Computed values

| Crystal | Symmetry | Functional | V/N [Å³ per atom] | measured |
|---|---|---|---|---|
| C40 tantalum digermanide | - | DFT (PBEsol) | 15.8 | volume = 15.79 Å³/atom (diffraction) |
| Na4SiGeSO5 | Cm | SevenNet-l3i5 (machine-learned potential) | 15.8 | - |
| Be2CdZnTe3Se | Cm | PET-OMat-S (machine-learned potential) | 25.8 | - |
| HfTiO4 | P2/c | PBE+U | 13.1 | - |
| W3Mo2 | Fmmm | SevenNet-l3i5 (machine-learned potential) | 16.1 | - |
| LuYIr6C4 | P6/mmm | SevenNet-l3i5 (machine-learned potential) | 13.0 | - |
| TiWSi4 | F222 | PET-OMat-S (machine-learned potential) | 13.9 | - |
| SnSeS | P2/m | DFT-LDA | 23.2 | - |